{"compound": "tetragonal Pt6InSi", "space_group": "No. 123", "method": "GGA-PBEsol", "computed band gap [eV]": 0.00}
{"compound": "orthorhombic La2AuAg3", "space_group": "No. 25", "system": "at p = 1 GPa", "method": "OFR2", "density of states within about 0.2 eV of the Fermi level [states/eV per atom]": 0.821}
{"compound": "rhombohedral Pd2Ag3", "space_group": "No. 166", "method": "LDA", "computed band gap [eV]": 0.00}
{"compound": "HfAuGa", "space_group": "F-43m", "system": "+3% biaxial strain in the (001) plane", "method": "GGA-PBEsol", "volume [Å³ per atom]": 20.4}
{"compound": "tetragonal Ba2BeN2", "space_group": "No. 139", "method": "r2SCAN+D4", "remark": "without LO-TO splitting", "top optical phonon [cm⁻¹]": 1202}
{"compound": "triclinic Sc2SnSi3O11", "space_group": "No. 1", "method": "SevenNet-l3i5+D3(BJ) (machine-learned potential)", "lowest optical phonon at the zone centre (negative if imaginary) [cm⁻¹]": 58.49}
{"compound": "triclinic RbCdSbBr3Cl3", "space_group": "No. 1", "method": "GGA-PBEsol", "lattice constant a [Å]": 6.991, "lattice constant b [Å]": 7.007, "lattice constant c [Å]": 7.323, "density [g/cm³]": 3.552, "mean distance to the nearest neighbour [Å]": 2.742}
{"compound": "orthorhombic NbW2Mo9", "space_group": "No. 71", "system": "biaxial ε∥ = -1.5%, (010) plane", "method": "GGA-PBEsol", "density of states within about 0.4 eV of the Fermi level [states/eV per atom]": 0.575, "energy relative to the unstrained cell [meV/atom]": 10.55, "mean in-plane stress, positive in tension [GPa]": -7.354}
{"compound": "triclinic KSnSe3", "space_group": "No. 2", "method": "r2SCAN+D3(BJ)", "computed band gap [eV]": 1.06}
{"compound": "MgScPt", "space_group": "I4mm", "method": "PET-OMat-S (machine-learned potential)", "bulk modulus [GPa]": 78}
{"compound": "Cs2RhF5", "space_group": "P4/mmm", "method": "HSE", "remark": "doubtful", "hole mass (harmonic mean over directions) [m_e]": 6.897}
{"compound": "tetragonal MoCo", "space_group": "No. 123", "system": "biaxial ε∥ = +2%, (001) plane", "method": "BEEF-vdW", "density of states within about 0.2 eV of the Fermi level [states/eV per atom]": 0.831, "mean Fermi velocity [10⁵ m/s]": 4.229, "energy relative to the unstrained cell [meV/atom]": 13.11, "mean in-plane stress, positive in tension [GPa]": 7.932}
{"compound": "trigonal HfTa2W3", "space_group": "No. 164", "method": "PET-OMat-S (machine-learned potential)", "shear modulus (Hill average) [GPa]": 52.12, "Young's modulus (Hill average) [GPa]": 144.4, "elastic constant C11 [GPa]": 275.5, "elastic constant C12 [GPa]": 176.8, "elastic constant C13 [GPa]": 175.5, "elastic constant C33 [GPa]": 285.6}
{"compound": "tetragonal Mg3Cu2Pb", "space_group": "No. 123", "method": "r²SCAN", "density of states within about 0.2 eV of the Fermi level [states/eV per atom]": 0.296}
{"compound": "LaTaAsO", "space_group": "P4/nmm", "method": "r²SCAN", "density of states within about 0.2 eV of the Fermi level [states/eV per atom]": 0.431}
{"compound": "tetragonal Ta3VRh4", "space_group": "No. 139", "method": "PET-OMat-S (machine-learned potential)", "shear modulus (Hill average) [GPa]": 78.52, "Young's modulus (Hill average) [GPa]": 210.6, "highest zone-centre vibration of the computed cell [cm⁻¹]": 216.3, "energy of mixing from VRh and TaRh in the P4/mmm structure [meV/atom]": 10.96, "Poisson's ratio (Hill average)": 0.341, "longitudinal speed of sound in a polycrystal [km/s]": 4.906}
{"compound": "CdZn5STe3Se2", "space_group": "Cm", "method": "DSH", "computed band gap [eV]": 2.04}
{"compound": "trigonal PtB", "space_group": "No. 164", "method": "r²SCAN", "lattice constant a [Å]": 3.090, "lattice constant c [Å]": 5.618, "density [g/cm³]": 14.72, "mean distance to the nearest neighbour [Å]": 2.081, "expt.": "PtB (hexagonal, P63/mmc): density 17.25 g/cm³ (theoretical density)"}
{"compound": "tetragonal NaRbK2OI2", "space_group": "No. 107", "method": "r2SCAN+D3(BJ)", "mean electron mass [electron masses]": 0.35}
{"compound": "hexagonal MgNiP", "space_group": "No. 187", "method": "LDA", "density of states within about 0.2 eV of the Fermi level [states/eV per atom]": 0.385, "mean Fermi velocity [10⁵ m/s]": 7.238}
{"compound": "rhombohedral MgZnSe2", "space_group": "No. 166", "method": "TASK", "remark": "doubtful", "hole mass (harmonic mean over directions) [m_e]": 0.575}
{"compound": "trigonal Ag2TlGaO4", "space_group": "No. 164", "method": "MS-B86bl", "volume [Å³ per atom]": 14.3}
{"compound": "tetragonal Ag2ZnGeTe4", "space_group": "No. 121", "method": "PET-OMat-S (machine-learned potential)", "remark": "without LO-TO splitting", "top optical phonon [cm⁻¹]": 204}
{"compound": "tetragonal Ba2As", "space_group": "No. 139", "system": "biaxial ε∥ = +1.5%, (100) plane", "method": "MACE-MPA-0 (machine-learned potential)", "volume [Å³ per atom]": 39.6, "expt.": "unstrained Ba2As (I4/mmm): volume 38.07 Å³/atom (diffraction)"}
{"compound": "trigonal In3Al2GaSb6", "space_group": "No. 157", "method": "PET-MAD-S 1.6 (machine-learned potential)", "bulk modulus [GPa]": 46}
{"compound": "hexagonal LiCaP", "space_group": "No. 187", "method": "HSE", "computed smallest direct gap [eV]": 2.112}
{"compound": "monoclinic RbKAuAs", "space_group": "No. 11", "method": "DD-RSH-CAM", "computed smallest direct gap [eV]": 2.046}
{"compound": "trigonal CsHgInI6", "space_group": "No. 149", "method": "PET-MAD-S 1.6 (machine-learned potential)", "volume [Å³ per atom]": 49.3}
{"compound": "orthorhombic In5N4As", "space_group": "No. 44", "method": "r²SCAN", "density [g/cm³]": 6.656, "mean distance to the nearest neighbour [Å]": 2.213, "lattice constant a [Å]": 3.648, "lattice constant b [Å]": 18.58, "lattice constant c [Å]": 5.189, "mean distance from the In site to its first shell of neighbours [Å]": 2.189}
{"compound": "monoclinic K3AgZn2Se4", "space_group": "No. 8", "method": "BLYP", "mean electron mass [electron masses]": 0.21}
{"compound": "monoclinic Ga4NP2As", "space_group": "No. 8", "method": "N12", "computed band gap [eV]": 0.00}
{"compound": "rhombohedral Cs5CuSbAs", "space_group": "No. 160", "method": "r2SCAN+D3(BJ)+SOC", "energy of formation [eV per atom]": -0.47}